crystal	symmetry	method	compression modulus [GPa]	expt.
ZrTi5N4	C2/m	r²SCAN	212	-
La2GaO2Cl	Cmcm	r2SCAN+rVV10	73	-
Sr3Cu2Mo4O16	P-1	r2SCAN+U	38	-
Zn2SnGeP4	I-4	r²SCAN	79	-
CsMg3PTe2	P42/mmc	r²SCAN	33	-
ScZr6Sn2N6	R-3m	r²SCAN	176	-
CsAg2I3	Pnma	r²SCAN	10	-
Ti2GeSi	P21/m	r²SCAN	145	-
CoRuAlSi	P21	r²SCAN	201	-
KTiW2Si6N12	P-62m	r²SCAN	113	-
FeRh3Al4	P4/mmm	r²SCAN	190	-
Nb3Sb2Te5	I-43m	r2SCAN+rVV10	102	-
TaB	Cmcm	r²SCAN	301	bulk modulus 302 GPa (compression measurement)
PbTiSnO6	Pca21	r2SCAN+rVV10	182	-
Cs3TaO4	Pnma	r²SCAN	27	-
TiW7Se8S8	P3m1	r2SCAN+D4	53	-
Ho5Mn2O12	C2/m	r2SCAN+U	174	-
CaPt	P4/mmm	r²SCAN	74	-
TiBi2	Fddd	r²SCAN	79	-
Hf3GeSi5	Cmcm	r²SCAN	134	-
Ni2CuSi	Fm-3m	r²SCAN	218	-
chalcopyrite BeCN2	-	r2SCAN+rVV10	335	-
Ti2ZnBi	I4/mmm	r²SCAN	39	-
Ca6Mg20In3	R-3m	r²SCAN	35	-
Y2MnSi4	Amm2	r²SCAN	83	-
Hf5Ge3Si	P63/mcm	r²SCAN	141	-
HgScInSnS6	I41md	r2SCAN+rVV10	58	-
Sr12Ga8Al6O32Te	I-4	r²SCAN	92	-
GdGa18B5N24	P1	r²SCAN	203	-
CrHf2N4	R3m	r²SCAN	211	-
BaYPd2	Pmmn	r²SCAN	29	-
Ta3B4	Immm	r²SCAN	309	-